Simulation summary

At the r2SCAN+rVV10 level, palladium platinum nickel boride (PdPtNi4B2) in Amm2 shows a cell volume per atom of 10.2 Å3/atom. According to PET-MAD-S 1.6 (machine-learned potential), thallium lithium gallium fluoride (Tl2LiGaF6) in Fm-3m has a bulk modulus B0 of 49 GPa. According to MACE-MPA-0 (machine-learned potential), intermetallic CoPtNi3Al5 in I4mm has a bulk modulus B0 of 177 GPa. At the PBEsol level, V5S4 in I4/m (-1.2% biaxial strain in the (100) plane) shows a cell volume per atom of 13.5 Å3/atom. When unstrained V5S4 (I4/m) is measured, the volume is 14.47 Å³/atom (diffraction). According to mBEEF, ZnAl2Te4 in P-42m has an E_form of -0.56 eV atom⁻¹. According to r2SCAN, CdLaSbS in R-3m has a mh* (harmonic average over directions) of 0.437 m_e. According to PBEsol, cesium sodium manganese hydride (Cs2NaMnH6) in P-3m1 (spin-parallel state) has a highest spin magnetic moment among all atomic sites of 2.070 Bohr magnetons. According to vdW-DF2, SnGe3Si10 in R3m has an electronic DOS in a window of about ±0.4 eV centered on the Fermi energy of 0.088 states/eV per atom.